{"formula": "PdAuIn4", "sg": "P4/mmm, no. 123", "xc": "r2SCAN meta-GGA", "volume [Å³/atom]": 22.7}
{"formula": "ZnInBiTe", "sg": "R3m, no. 160", "xc": "DFT (PBEsol)", "formation energy [eV/atom]": -0.10}
{"formula": "VNbMoRu3", "sg": "P4mm, no. 99", "xc": "DFT (PBEsol)", "density of states within about 0.2 eV of the Fermi level [states/eV per atom]": 0.999}
{"formula": "WTi2S2Te4", "sg": "P3m1, no. 156", "xc": "rev-vdW-DF2", "volume [Å³/atom]": 23.9}
{"formula": "D019 MoIr3", "case": "-0.5% biaxial strain in the (0001) plane", "xc": "WC", "theoretical band gap [eV]": 0.00}
{"formula": "Mn2Fe3Ga3", "sg": "Pmmm, no. 47", "xc": "MACE-MPA-0 (machine-learned potential)", "remark": "without LO-TO splitting", "highest zone-center phonon frequency [cm-1]": 221}
{"formula": "Nb2S2SeTe", "sg": "Pm", "case": "on the lattice of Ti2S2SeTe", "xc": "HSE06 hybrid DFT", "density of states within about 0.2 eV of the Fermi level [states/eV per atom]": 0.512}
{"formula": "C40H24S2", "sg": "P-1, no. 2", "case": "at 1 GPa", "xc": "rVV10", "longest distance from C to its first shell of neighbours [Å]": 1.489, "change in volume [%]": -5.878}
{"formula": "CoAl5", "sg": "P-62m, no. 189", "xc": "SevenNet-0 (machine-learned potential)", "elastic constant C44 [GPa]": 27.86, "Poisson's ratio (Hill average)": 0.379, "longitudinal speed of sound in a polycrystal [km/s]": 6.495, "transverse speed of sound in a polycrystal [km/s]": 2.870, "elastic Debye temperature [K]": 395.1}
{"formula": "In3Al2PSb4", "sg": "Cm, no. 8", "case": "+3% shear strain between [010] and [001]", "xc": "DD-RSH-CAM", "theoretical band gap [eV]": 0.76}
{"formula": "Co2Cu5Al", "sg": "R-3m", "case": "+0.75% uniaxial strain along [0001]", "xc": "DFT (PBEsol)", "mean transverse strain [%]": -0.166}
{"formula": "Cu6In2SnSb", "sg": "P-6m2, no. 187", "xc": "PET-OMat-S (machine-learned potential)", "formation energy [eV/atom]": 0.08}
{"formula": "ilmenite-type MgGeO3", "sg": "R-3", "xc": "HSE06 hybrid DFT", "theoretical band gap [eV]": 6.02, "measured": "MgGeO3 (Pbca): optical gap 5.68 eV (polycrystal, 295 K, diffuse reflectance)"}
{"formula": "HfSnPtS6", "sg": "P3m1", "xc": "HSE06+D3(BJ)", "remark": "doubtful: it includes the strain energy of another functional's geometry", "formation energy [eV/atom]": -0.98}
{"formula": "LuFeGe2", "sg": "Cmcm, no. 63", "xc": "DFT (PBEsol)", "density [g/cm³]": 9.254, "mean distance to the nearest neighbour [Å]": 2.459, "lattice constant a [Å]": 3.989, "lattice constant b [Å]": 16.73, "lattice constant c [Å]": 4.045, "mean distance from the Lu site to its 15 nearest neighbours [Å]": 3.117}
{"formula": "Cs2RuCl5Br", "sg": "I4mm, no. 107", "case": "-0.75% uniaxial strain along [100]", "xc": "HSE06 hybrid DFT", "net magnetic moment [μB/atom]": 0.22}
{"formula": "CuAgC8N6", "sg": "Cm, no. 8", "xc": "GAM", "remark": "doubtful: it includes the strain energy of another functional's geometry", "formation energy [eV/atom]": 0.37}
{"formula": "LaLuGeN2O2", "sg": "P3m1, no. 156", "xc": "DFT (PBEsol)", "remark": "doubtful: the cell is unstable against strain in DFT", "elastic constant C11 [GPa]": 151.9, "elastic constant C12 [GPa]": 81.46, "elastic constant C13 [GPa]": 79.15, "elastic constant C33 [GPa]": 232.3, "elastic constant C44 [GPa]": -10.27}
{"formula": "ErSeI", "sg": "Pmmn", "case": "+1% biaxial strain in the (001) plane", "xc": "r²SCAN+D3(BJ)", "remark": "not the ground state", "net magnetic moment [μB/atom]": 1.00}
{"formula": "Ca2OsBiO6", "sg": "R-3", "case": "-2% biaxial strain in the (0001) plane", "xc": "SevenNet-0 (machine-learned potential)", "volume [Å³/atom]": 13.9}
{"formula": "Te2SbAsCl2", "sg": "Cm", "case": "on the lattice of Te2BiAsCl2", "xc": "HSE06+D3(BJ)", "theoretical smallest direct gap [eV]": 1.240}
{"formula": "Zr4Pt4SnGeSi2", "sg": "Pm, no. 6", "case": "+2.4% uniaxial strain along [001], other dimensions held", "xc": "PBE0-1/3", "theoretical smallest direct gap [eV]": 2.467}
{"formula": "C4H6O2Se2", "sg": "P-1, no. 2", "xc": "HSE06+D3", "volume [Å³/atom]": 11.8}
{"formula": "Co2PtAl4", "sg": "R3m", "case": "R3m order with 75% unlike pairs", "xc": "DFT-LDA", "remark": "doubtful: it includes the strain energy of another functional's geometry", "formation energy [eV/atom]": -0.69}
{"formula": "La2Lu2Ge2O", "sg": "I4/mmm, no. 139", "xc": "DFT (PBEsol)", "density [g/cm³]": 8.280, "mean distance to the nearest neighbour [Å]": 2.611, "lattice constant a [Å]": 4.445, "lattice constant c [Å]": 16.02, "mean distance from the Lu site to its 2 nearest neighbours [Å]": 2.222}
{"formula": "TaW7", "sg": "P4/mmm, no. 123", "xc": "HSE06 hybrid DFT", "theoretical band gap [eV]": 0.00}
{"formula": "Nb10Mo", "sg": "C2/m, no. 12", "xc": "PET-OMat-S (machine-learned potential)", "bulk modulus [GPa]": 176}
{"formula": "Bi3SbSeTe5", "sg": "R3m, no. 160", "case": "+3% biaxial strain in the (0001) plane, other dimensions held", "xc": "r²SCAN+D3(BJ)", "theoretical smallest direct gap [eV]": 0.562}
{"formula": "MoAu2", "sg": "Immm, no. 71", "xc": "HSE06 hybrid DFT", "theoretical band gap [eV]": 0.00}
{"formula": "zinc metasilicate ilmenite", "case": "+2% biaxial strain in the (10-10) plane", "xc": "rigid-ion Morse (force field)", "volume [Å³/atom]": 9.3, "measured": "unstrained ZnSiO3 (C2/c): volume 11.05 Å³/atom (diffraction)"}
{"formula": "RbKN6", "sg": "I422, no. 97", "xc": "DFT (PBEsol)", "theoretical band gap [eV]": 4.18}
{"formula": "GaBiO", "sg": "R-3m, no. 166", "case": "on the lattice of FeBiO", "xc": "r2SCAN meta-GGA", "density of states within about 0.2 eV of the Fermi level [states/eV per atom]": 0.297}